1. (100) B₂MgS₆Sr₂ surface in C2/m, slab thickness = 14.5 Å: DFT (PBE) CBM depth below vacuum 2.55 eV
2. (101̄0) gallium(III) nitride surface, slab thickness = 8.3 Å: r2SCAN meta-GGA CBM depth below vacuum 3.87 eV; vs experiment: electron affinity 4.06 eV ((10-10) face, scanning tunnelling spectroscopy in vacuum)